Computed values

At the GW (G₀W₀@HSE06) level, NaPt$_2$S$_3$ [No. 166] (on the lattice of NaPt2Se3) shows a calculated band gap of 2.27 eV.

At the GGA-PBEsol level, RbPSSe$_2$ [No. 71] shows a calculated band gap of 0.98 eV.

According to HSE, ordered Ga$_{0.25}$Al$_{0.75}$As$_{0.5}$Sb$_{0.5}$ [No. 156] (+3.38% shear strain between [0001] and [11-20]) has a calculated band gap of 0.40 eV.

According to HISS, La$_3$Sb$_2$S [No. 164] has a calculated band gap of 0.00 eV.

According to evGW0@r²SCAN, diantimony trioxide [No. 14] (-1.2% biaxial strain in the (010) plane) has a calculated band gap of 3.51 eV. As measured, unstrained Sb2O3 (Fd-3m) has an optical gap of 4.0 eV (roughly, for indirect transitions, at an unstated temperature, by optical measurements).

According to GGA-PBEsol, sodium tetrafluoroaurate [No. 140] has a calculated band gap of 2.16 eV.

According to PBEsol+SOC, ErZnAsO [No. 166] has a calculated band gap of 0.00 eV.

According to PBEsol+U, Zn$_3$Se$_2$Te [No. 44] has a calculated band gap of 1.14 eV.